Computed values

Calculations on α-LiFeO2-type InLiO2 (uniaxial [001] strain of +2%) with LDA yield a volume of 10.7 Å³ per atom.

Calculations on Zr2LaNaO6 (#51) (ε_biax = +3.6% in the (010) plane) with rev-vdW-DF2 yield a calculated smallest direct gap of 3.475 eV.

Calculations on VRuHf2O8 (#35) with PBEsol (remark: doubtful: the average over energy may be far from the value at the Fermi level itself, and can even change the other way) yield a DOS near EF (about ±0.4 eV) of 0.373 states/eV per atom and a spin polarization P close to the Fermi level of -39.74 %.

With PBEsol, we obtain for CdMgSSe (P3m1) (+1% biaxial strain in the (11-20) plane) a volume of 25.7 Å³ per atom.

Calculations on MoN (#194) (ε_biax = +1% in the (0001) plane) with MACE-MPA-0 (machine-learned potential) yield a strain energy of 4.771 meV atom⁻¹ and a direction-averaged in-plane stress σip (positive for tension) of 7.495 GPa.

With PBEsol, we obtain for Ta2LiKO6 (#5) (ε_biax = +2% in the (010) plane) a strain energy of 4.207 meV atom⁻¹ and a direction-averaged in-plane stress σip (positive for tension) of 2.593 GPa.

Calculations on double perovskite WFeBa2O6 (#225) (ε_biax = -1% in the (001) plane) with CHGNet 0.3.0 (machine-learned potential) yield a volume of 14.2 Å³ per atom. Experimentally, unstrained WFeBa2O6 (Fm-3m) has a volume of 13.46 Å³/atom (diffraction).

With MACE-MPA-0 (machine-learned potential), we obtain for Mn4N (#215) (remark: without LO-TO splitting) a highest phonon wavenumber at q = 0 (without LO–TO splitting) of 607 cm^-1.